Mg$_2$MnS$_6$Sc$_2$(110) surface (C2/m) (d$_{slab}$ = 10.4 Å) was studied in HSE06, where its maximum local spin moment equals 4.508 μ_B.
Within r2SCAN+SOC, neutral V$_{Nb}$ (next to 4 C and 2 N) in CN$_3$Nb$_2$Ti$_2$ (P4mm) (periodic cell with 32 atoms) is found to have a mean density of states in a window of roughly ±0.4 eV centred on E$_F$ of 0.413 states/eV per atom.
Within PBEsol, η-AuSn$_4$ (Ccce) is found to have an average volume per atom of 24.9 Å3/atom. Experiment gives AuSn4 (Aea2) a volume of 24.84 Å³/atom (diffraction).
Cl$_2$Cs$_2$F$_2$Pb(100) surface (I4/mmm) (d$_{slab}$ = 12.2 Å) was studied in r2SCAN+SOC (remark: doubtful: it includes the strain energy of another functional's geometry), where its specific surface energy equals 0.21 J/m^2.
Within r2SCAN, Fe$_{Sn}$ (next to 3 S, 2 Se and 1 Te) in S$_3$Se$_2$Sn$_4$Te$_3$ (Cm) (1/8 substitution) is found to have a lattice parameter a of 12.94 Å, a b lattice parameter of 8.210 Å, a c-axis lattice parameter of 7.406 Å, an average distance from the dopant site to its 6 nearest neighbors of 2.425 Å and a lattice volume change on a per-atom basis of -2.629 %.
Within r2SCAN, AsCSb$_2$Zr$_4$(11$\bar{2}$0) surface (P$\bar{3}$m1) (d$_{slab}$ = 9.0 Å) is found to have a ⟨d$_{NN}$⟩ of 2.536 Å, a vertical distance between the film's topmost and bottommost nuclei of 8.235 Å and a minimum interatomic distance of 2.190 Å.
Within PET-OMAD-S (machine-learned potential), RhRu$_5$Ta$_6$ (C2/m) is found to have a bulk modulus B of 257 GPa.
Neutral V$_{In}$ (site 2 of 2) in Al$_2$AsIn$_2$P$_3$ (P3m1) (periodic cell with 32 atoms) was studied in DD-r2SCANH (remark: doubtful: the moment doesn't fit the electron count, so bands are partly filled on this k-mesh), where its calculated maximum gap around the Fermi energy equals 1.243 eV, its calculated gap between the highest occupied and lowest unoccupied levels equals 0.000 eV, its net spin magnetisation per cell equals 1.5 μ_B and its maximum local spin moment equals 0.348 μ_B.
AlB2-type titanium diboride was studied in rev-vdW-DF2, where its mean density of states in a window of roughly ±0.4 eV centred on E$_F$ equals 0.145 states/eV per atom.
AlGa$_7$N$_6$P$_2$ (P3m1) was studied in r2SCAN+SOC, where its mean density of states in a window of roughly ±0.4 eV centred on E$_F$ equals 0.043 states/eV per atom.
Lu$_{La}$ in IrLaYZn (F$\bar{4}$3m) (1/8 substitution) was studied in optB88-vdW (remark: doubtful: it includes the strain energy of another functional's geometry), where its ΔE$_{sub}$ equals -0.58 eV.
Within PET-OMat-S (machine-learned potential), MnNiSn (P6$_3$/mmc) is found to have a bulk modulus B of 100 GPa.
Neutral Mg$_{Pd}$ in CuMgPdZr (F$\bar{4}$3m) (32-site supercell, all Δμ = 0 relative to the elemental phases) was studied in HSE06 (remark: doubtful: it includes the strain energy of another functional's geometry), where its defect formation energy equals 2.10 eV.
Within HSE06, NiPt$_3$(11$\bar{2}$0) surface (R$\bar{3}$m) (d$_{slab}$ = 6.8 Å) is found to have a spin polarisation near the Fermi level of 12.32 % and a maximum local spin moment of 1.457 μ_B.
Hf$_5$Ru$_6$Zr(010) surface (Cmmm) (d$_{slab}$ = 13.6 Å) was studied in HSE06, where its calculated band gap E$_g$ equals 0.00 eV.
Within r2SCAN, La$_3$SSb$_2$(10$\bar{1}$0) surface (P$\bar{3}$m1) (d$_{slab}$ = 11.5 Å) is found to have a ⟨d$_{NN}$⟩ of 3.005 Å, a vertical distance between the film's topmost and bottommost nuclei of 10.51 Å and a minimum interatomic distance of 2.773 Å.
Neutral P$_{i}$ in CaO$_8$P$_2$Ti (C2/m) (periodic cell with 36 atoms) was studied in HSE06, where its calculated maximum gap around the Fermi energy equals 2.593 eV, its calculated gap between the highest occupied and lowest unoccupied levels equals 1.654 eV, its net spin magnetisation per cell equals 1 μ_B and its maximum local spin moment equals 0.751 μ_B.
FeHf$_4$Pt (P4/mcc) was studied in PBEsol (remark: without LO-TO splitting), where its highest phonon wavenumber at q = 0 (without LO–TO splitting) equals 286 cm^-1.
Within r2SCAN+D3(BJ), MoReSe$_6$Ta (Cm) is found to have a CBM effective mass of 0.93 m_0.
Within r2SCAN+rVV10, CoNiSb$_2$Zr$_2$(110) surface (I$\bar{4}$2d) (d$_{slab}$ = 4.3 Å) is found to have a mean density of states in a window of roughly ±0.2 eV centred on E$_F$ of 1.374 states/eV per atom.
AlGa$_3$PSb$_3$(11$\bar{2}$0) surface (P3m1) (d$_{slab}$ = 10.5 Å) was studied in LDA, where its CBM depth below vacuum equals 4.01 eV.
Within AM05, the (100) surface of BaInGa2Ge (C2) (9.7 Å film) (remark: doubtful: it includes the strain energy of another functional's geometry) is found to have a specific surface energy of 0.51 J/m^2.
Within PBEsol, GaO$_3$Sc(10$\bar{1}$0) surface (P6$_3$/mmc) (d$_{slab}$ = 5.7 Å) is found to have a CBM depth below vacuum of 4.38 eV.
Mn substituting for Mg in Mg3Y2Cu (P63/mmc) (16.7% Mn) was studied in PBEsol, where its mean density of states in a window of roughly ±0.4 eV centred on E$_F$ equals 1.038 states/eV per atom, its spin polarisation near the Fermi level equals -17.73 %, its net spin magnetisation per cell equals 2.67 μ_B and its maximum local spin moment equals 3.455 μ_B.
The (010) face of BiNbO$_4$ (bismuth niobate) (C2/c) (d$_{slab}$ = 11.2 Å) was studied in HISS+SOC, where its ionization potential (IP) equals 8.72 eV.
Zr substituting for Ta in Ta2PdS6 (C2/m) (1 in 6) was studied in HSE06+D3(BJ), where its ΔE$_{sub}$ equals -0.69 eV.
BaMg$_2$S$_3$(010) surface (Immm) (d$_{slab}$ = 5.2 Å) was studied in PBEsol, where its specific surface energy equals 0.41 J/m^2.
Within PBEsol, Mg$_4$MnSTe$_4$(100) surface (I$\bar{4}$) (d$_{slab}$ = 14.7 Å) is found to have a specific surface energy of 0.62 J/m^2.
Within r2SCAN, neutral V$_{O}$ in K$_2$O$_6$SnTa (Fm$\bar{3}$m) (30-site supercell, all Δμ = 0 relative to the elemental phases) (remark: doubtful: it includes the strain energy of another functional's geometry) is found to have a defect formation energy of -0.04 eV.
Ni substituting for Au in AuCu2SbS4 (I-42m) (1 in 4) was studied in MS-PBEl (remark: doubtful: it includes the strain energy of another functional's geometry), where its ΔE$_{sub}$ equals -0.67 eV.
Within r2SCAN, ordered In$_{0.5}$Al$_{0.5}$As(11$\bar{2}$0) surface (P3m1) (d$_{slab}$ = 16.6 Å) is found to have a specific surface energy of 0.58 J/m^2.
A sheet of MnCoO4 (C2/m) (3 layers) was studied in rVV10 (remark: doubtful), where its mean density of states in a window of roughly ±0.2 eV centred on E$_F$ equals 0.446 states/eV per atom, its spin polarisation near the Fermi level equals 95.75 % and its maximum local spin moment equals 2.496 μ_B.